Computed values

Calculations on Mg2Cd2SeTe3 (space group Fmm2) with optPBE-vdW (remark: without LO-TO splitting) yield a highest optical phonon frequency at Γ of 262 cm⁻¹.
With SOGGA, we obtain for half-Heusler NaCdAs (remark: without LO-TO splitting) a highest optical phonon frequency at Γ of 209 cm⁻¹.
With DFT (PBEsol), we obtain for tetragonal W5Mo4 (space group #139) (-3% biaxial strain in the (100) plane) a D(E) averaged from about 0.2 eV below to about 0.2 eV above EF of 0.546 states/eV per atom, a total energy per atom referenced to zero strain of 53.84 meV/atom and a mean in-plane normal stress in the tension-positive convention of -18.82 GPa.
Calculations on orthorhombic CaLaPdZn2 (space group #44) (+2.4% biaxial strain in the (100) plane, other dimensions held) with SevenNet-l3i5 (machine-learned potential) yield a total energy per atom referenced to zero strain of 7.882 meV/atom and a mean in-plane normal stress in the tension-positive convention of 2.131 GPa.
Calculations on monoclinic Rh10SnPb (space group #12) with mBEEF yield a formation energy from the elements of -0.06 eV per atom.
Calculations on trigonal ordered BeZnS1.25Se0.75 (space group #156) with SCAN+rVV10 (remark: doubtful: it includes the strain energy of another functional's geometry) yield a formation energy from the elements of -0.98 eV per atom.
With DFT (PBEsol), we obtain for tetragonal V2Ru3Zn (space group #123) an elastic constant C33 of 352.9 GPa, an elastic constant C44 of 111.2 GPa, a free-carrier plasma energy averaged over all directions of 3.488 eV, a free-carrier plasma energy in the ab plane of 4.153 eV, a free-carrier plasma energy in the c direction of 1.421 eV and a product of resistivity and electron mean free path, averaged over directions of 15.39 10⁻¹⁶ Ω m².
Calculations on beta-cristobalite-type GeO2 (space group I-42d) (+3% biaxial strain in the (001) plane, other dimensions held) with DD-RSH-CAM yield a calculated band gap of 8.43 eV. When unstrained GeO2 (rutile, P42/mnm) is measured, the band gap is 4.68 eV.
With DD-RSH-CAM, we obtain for monoclinic ordered LiAlSe0.5S1.5 (space group #5) a calculated band gap of 5.20 eV.
With WC, we obtain for orthorhombic ScZr2PdCu2Al3 (space group #38) a volume of 16.7 A^3/atom.
Calculations on monoclinic CsNaZnO2 (space group #15) with DFT (PBEsol) yield a calculated band gap of 2.23 eV.
With MGGAC, we obtain for orthorhombic Li2CdSiSe2Te2 (space group #42) an effective mass of electrons of 0.31 mₑ.
With PBEsol+U, we obtain for tetragonal LiAuMoO4 (space group #82) an average high-frequency dielectric constant of 4.446, a polarization-averaged long-wavelength refractive index of 2.109 and a birefringence n∥ − n⊥ relative to the optic axis of 0.205.
With r2SCAN meta-GGA, we obtain for hexagonal TaNiP (space group #194) (on the lattice of HfNiP) a ρλ product along [001] of 36.02 10⁻¹⁶ Ω m².
Calculations on rhombohedral SrNiF6 (space group #166) (-1.5% biaxial strain in the (11-20) plane) with r2SCAN+rVV10 yield a total energy per atom referenced to zero strain of 2.502 meV/atom and a mean in-plane normal stress in the tension-positive convention of -2.362 GPa.
With DFT (PBEsol), we obtain for PtB (space group I4/mmm) a resistivity ρ at 300 K of 9.1 μΩ cm.
With r2SCAN+SOC, we obtain for tetragonal Ta4Nb4NiPd3 (space group #107) (at 1.5 GPa) a D(E) averaged from about 0.4 eV below to about 0.4 eV above EF of 0.753 states/eV per atom.
With WC, we obtain for TaZnAl2 (space group I-4m2) a lowest optical-branch frequency at the BZ center (negative for an imaginary mode) of 131.8 cm⁻¹.
With PET-MAD-S 1.6 (machine-learned potential), we obtain for rhombohedral ZrNbMoP3 (space group #146) (remark: without LO-TO splitting) a highest optical phonon frequency at Γ of 371 cm⁻¹.
Calculations on Zr4Si2CN (space group P-3m1) (-1.5% biaxial strain in the (0001) plane) with r2SCAN meta-GGA yield an out-of-plane strain normal to (0001) of 1.288 %.
With DFT (PBEsol), we obtain for tetragonal RbAlSiO4 (space group #82) an effective mass of electrons of 0.48 mₑ.
Calculations on CsRbLi2Se2 (space group P4mm) with PET-OMat-S (machine-learned potential) (remark: without LO-TO splitting) yield a highest optical phonon frequency at Γ of 334 cm⁻¹.
With PET-OMat-S (machine-learned potential), we obtain for cubic MgZrNi4 (space group #216) a bulk modulus B of 150 GPa.
With DFT (PBEsol), we obtain for cubic SrGa2O4 (space group #227) a volume of 12.6 A^3/atom. When SrGa2O4 (P21/c) is measured, the volume is 14.42 Å³/atom (diffraction).
With r2SCAN meta-GGA, we obtain for SrMgMnPt2 (space group I-4m2) (remark: not the ground state) a D_calc of 8.823 g/cc, an average nearest-neighbour interatomic distance of 2.776 Å, an a of 4.237 Å, a unit-cell edge length c of 11.68 Å and an average of the 4 shortest interatomic distances from the Mn site of 2.651 Å.
Calculations on tetragonal TiMnPt2 (space group #139) with PET-OMat-S (machine-learned potential) yield a largest normal-mode wavenumber at the simulation cell's Brillouin-zone center of 248.1 cm⁻¹.
With PET-OMAD-S (machine-learned potential), we obtain for cubic Ti6InBi (space group #200) (remark: without LO-TO splitting) a highest optical phonon frequency at Γ of 270 cm⁻¹.
Calculations on monoclinic NaLiZnGeSe4 (space group #7) with DFT (PBEsol) (remark: doubtful) yield a mh* (harmonic average over directions) of 0.595 mₑ.
With RPA@r2SCAN, we obtain for NbWSi2C4 (space group P3m1) a formation energy from the elements of 0.13 eV per atom.
With PET-OMat-S+D3(BJ) (machine-learned potential), we obtain for tetragonal Ba3PtO4 (space group #139) (+0.5% biaxial strain in the (001) plane) a lowest optical-branch frequency at the BZ center (negative for an imaginary mode) of 44.68 cm⁻¹.
With DFT (PBEsol), we obtain for orthorhombic NbWGe2Si2 (space group #65) a polycrystalline longitudinal sound velocity of 6.618 km s⁻¹, a transverse wave speed cT in a polycrystalline solid of 4.134 km s⁻¹ and an elastic-constant Debye temperature TD of 554.5 K.
Calculations on BaCa3Zn2 (space group P4mm) with r2SCAN meta-GGA yield a D(E) averaged from about 0.2 eV below to about 0.2 eV above EF of 0.787 states/eV per atom, a VRH shear modulus G of 14.21 GPa, a Young's modulus (Voigt–Reuss–Hill average) of 35.15 GPa, an elastic constant C11 of 44.82 GPa, an elastic constant C12 of 9.84 GPa and an elastic constant C13 of 14.06 GPa.